When the (100) face of TaRh<sub>2</sub>Zn (I4/mmm, tetragonal) (10.2 Å slab) is calculated with PET-MAD-S 1.6 (machine-learned potential), the surface energy γ is 2.33 J/m^2.

When a neutral H interstitial defect in Cr<sub>4</sub>SbSe<sub>8</sub> (R-3m, rhombohedral) (26-atom supercell) is calculated with r²SCAN, the displacement d<sub>max</sub> of the most displaced host atom is 0.124 Å.

When molybdenum mononitride (P6<sub>3</sub>/mmc, hexagonal) is calculated with MVS, the electronic DOS in a window of about ±0.4 eV centered on the Fermi energy is 0.423 states/eV per atom.

When the (001) surface of KAt (Fm-3m) (14.4 Å film) is calculated with TM, the surface energy γ is 0.13 J/m^2.

We ran HSE on Gd substituting for Y in perovskite YTiO3 (Pnma) (1 in 8) and found that its net spin magnetization integrated over the cell is 15 Bohr magnetons and its largest on-site spin moment is 6.948 Bohr magnetons.

We ran HSE06@PBE on LaSO (Cmce, orthorhombic) and found that its calculated E<sub>g</sub> is 2.56 eV. Measurements on it find a band gap of 2.56 eV (powder, diffuse reflectance).

We ran GGA-PBEsol on the (11-20) surface of NaPrS2 (R-3m) (8.1 Å film) and found that its work function φ is 3.37 eV.

We ran HSE on the (10-10) face of Mg<sub>6</sub>La<sub>2</sub>Ge<sub>3</sub> (P-62m, hexagonal) (21.3 Å slab) and found that its work function φ is 3.73 eV.

We ran r²SCAN+rVV10+SOC on Au on the Ta site (site 1 of 2) in 4Hb-tantalum disulphide (on 1 of 12 sublattice sites) (remark: doubtful: it includes the strain energy of another functional's geometry) and found that its substitution energy is 4.81 eV.

We ran r²SCAN on the (110) surface of TiTa2Nb2 (C2/m) (4.3 Å film) and found that its calculated E<sub>g</sub> is 0.00 eV.

We ran r²SCAN on a 2D sheet of ThOHCl (R-3m, rhombohedral) (layer number N = 1) and found that its electron affinity (EA) is 3.79 eV.

When I on the Se site in SrGa<sub>2</sub>Se<sub>2</sub>Te<sub>2</sub> (Cccm, orthorhombic) (on 1 of 8 sublattice sites) is calculated with r²SCAN+rVV10 (remark: doubtful: it includes the strain energy of another functional's geometry), the substitution energy is 0.91 eV.

When a neutral Br vacancy in Ag2HgBr2I2 (P2) (28-atom cell) is calculated with PBEsol+D3(BJ) (remark: doubtful: the moment doesn't fit the electron count, so bands are partly filled on this k-mesh), the net spin magnetization integrated over the cell is 0.716 Bohr magnetons and the largest on-site spin moment is 0.181 Bohr magnetons.

When In2PSb (P3m1) is calculated with PBE0, the calculated largest eigenvalue gap in the neighborhood of the Fermi level is 0.352 eV and the calculated highest occupied to lowest unoccupied eigenvalue gap is 0.352 eV.

We ran r²SCAN on Au on the Pt site (next to 4 Al, 4 Ni and 4 Pt) in Pt<sub>4</sub>Ni<sub>3</sub>Al<sub>2</sub> (C2/m, monoclinic) (on 1 of 16 sublattice sites) and found that its lattice parameter along the a axis is 8.070 Å, its lattice parameter b is 3.860 Å, its lattice constant c is 7.916 Å, its average distance from the impurity site to the 12 nearest atoms is 2.709 Å and its per-atom volume change ΔV/V<sub>0</sub> is 0.446 %.

We ran GGA-PBEsol on Sn<sub>5</sub>GeSi<sub>5</sub>C (Cm, monoclinic) and found that its E<sub>f</sub> is 0.31 eV per atom.

We ran HSE on K2NaCuF6 (Fm-3m) and found that its calculated largest eigenvalue gap in the neighborhood of the Fermi level is 4.902 eV, its calculated highest occupied to lowest unoccupied eigenvalue gap is 3.711 eV and its largest on-site spin moment is 1.256 Bohr magnetons.

We ran GGA-PBEsol on Cd on the Na site in NaMgSb (P4/nmm, tetragonal) (12.5% Cd doping) and found that its calculated highest occupied to lowest unoccupied eigenvalue gap is 0.000 eV and its calculated largest eigenvalue gap in the neighborhood of the Fermi level is 0.223 eV.

When Sb on the Sn site (site 2 of 4) in Pb<sub>2</sub>Sn<sub>4</sub>Se<sub>5</sub>Te (P3m1, trigonal) (on 1 of 12 sublattice sites) is calculated with LDA (remark: doubtful: it includes the strain energy of another functional's geometry), the substitution energy is 0.93 eV.

We ran HSE on AcCN2F (P21/m) and found that its E<sub>f</sub> is -1.80 eV per atom.

When CoPt9Sn2 (P4/mmm) is calculated with r²SCAN+rVV10 (remark: not the ground state), the electronic DOS in a window of about ±0.4 eV centered on the Fermi energy is 0.567 states/eV per atom, the degree of spin polarisation around E<sub>F</sub> is -11.15 % and the largest on-site spin moment is 2.465 Bohr magnetons.

We ran r²SCAN on P substituting for N (site 4 of 5) in Hf8CN5 (P1) (1 in 10) (remark: doubtful) and found that its substitution energy is 2.68 eV.

When the neutral Bi vacancy in Mg<sub>8</sub>Bi (I4/mmm, tetragonal) (72-atom supercell) is calculated with r²SCAN, the average displacement of first-nearest-neighbor atoms away from the defect site is -0.075 Å and the displacement d<sub>max</sub> of the most displaced host atom is 0.086 Å.

We ran HSE on Cl substituting for S in Na2HSI (P21/m) (1 in 8) (remark: doubtful: two programs disagree under PBEsol) and found that its largest on-site spin moment is 0.622 Bohr magnetons.